DFT results

formula	space group	case	method	remark	result	experimental value
AuAsP2S7	C2	-	GGA-PBEsol	-	harmonic mean of the directional hole effective masses 0.823 m_0	-
Ga2AlPAs2	I-4m2	biaxial ε∥ = -2.4%, (100) plane	GGA-PBEsol	-	harmonic mean of the directional hole effective masses 0.193 m_0; strain energy Es 13.25 meV per atom; mean in-plane normal stress in the tension-positive convention -4.027 GPa	-
YGaN2	P3m1	at 3 GPa	GGA-PBE	-	lattice parameter a 3.532 Å; c 5.477 Å; density ρ 5.237 g/cm^3; ⟨dNN⟩ 2.031 Å; ⟨dNN⟩ (Y site, 4-fold coordination) 2.201 Å	-
zinc-blende InSb	F-43m	+2% uniaxial strain along [001]	GGA-PBE	-	density ρ 5.409 g/cm^3; ⟨dNN⟩ 2.868 Å; minimum first-shell coordination distance d_min of Sb 2.868 Å; largest Sb–ligand distance in the first coordination shell 2.868 Å; mean ε_trans -0.665 %	unstrained InSb (F-43m): density = 5.789 g/cm³ (single crystal, 293 K)
MgSnO2	Pmm2	Pmm2 ordering, 75% unlike pairs	PBE+D3(BJ)	-	E_form -1.82 eV/atom	-
Ba2TiNbO6	P4/mmm	-	GGA-PBE	-	electronic density of states near the Fermi level (within about 0.2 eV) 0.221 states/eV per atom	-
lithium bismuthide (Li3Bi)	P6_3/mmc	+1.6% axial strain in the [11-20] direction	PET-OMat-S (machine-learned potential)	-	lowest optical phonon frequency at Γ (imaginary shown as negative) 36.61 cm⁻¹	-
c-boron nitride	-	biaxial ε∥ = -2%, (001) plane	CHGNet 0.3.0 (machine-learned potential)	without LO-TO splitting	highest phonon wavenumber at q = 0 (without LO–TO splitting) 825 cm⁻¹	unstrained BN (F-43m): highest zone-centre phonon = 1054 cm⁻¹